First-principles data

Q: What does PBEsol give for alpha-Ti in P6₃/mmc, no. 194 ((0001) plane strained biaxially by -2.4%)?
A: The computed Eg is 0.00 eV.
In experiments on unstrained Ti (P63/mmc), the band gap is 0 eV (a metal, no gap).

Task: estimate the r2SCAN result for TaW3Mo2N6 in P3m1 (-0.8% biaxial strain in the (0001) plane).
Answer: computed Eg 0.00 eV

Task: estimate the revPBE+D3(BJ) result for GeSiO₄ in Cmmm, no. 65 (-2% strain applied along the [100] axis).
Answer: computed Eg 2.87 eV

Q: What does HSE06 give for AlN in P6̄m2, no. 187?
A: The computed Eg is 1.18 eV.
In experiments on AlN (phase not stated), the band gap is 6.0 eV (gate dielectric).